Simulation summary

Compound  Space group  Theory  Atomic volume [Å³/atom]  observed
GdB  R-3m  r²SCAN+rVV10  17.3  -
Ti$_5$CuSb$_3$  P6$_3$/mcm, #193  r²SCAN+rVV10  17.3  -
LaAgSb$_2$  P4/nmm, #129  DFT (r2SCAN)  26.9  -
TaNb$_3$In$_2$C$_2$  P3m1, #156  r²SCAN+rVV10  15.6  -
BaRu2Ge2  Fddd  DFT (r2SCAN)  21.6  -
YZr$_2$N$_3$  I4/mmm, #139  DFT (PBEsol)  12.5  -
AlVMoO$_7$  Pnma, #62  DFT (r2SCAN)  14.0  volume = 13.97 Å³/atom (293 K, diffraction)
CsVWO$_6$  Imma, #74  DFT (r2SCAN)  14.3  -
AcBi$_3$S$_6$  P2$_1$/m, #11  DFT (r2SCAN)  27.3  -
gallium phosphate  C222$_1$, #20  SCAN  13.7  volume = 13.89 Å³/atom (diffraction)
cementite-type Cr$_3$C  -  DFT (r2SCAN)  9.7  -
Y$_4$Ag$_3$Ga  R$\bar{3}$m, #166  DFT (r2SCAN)  23.6  -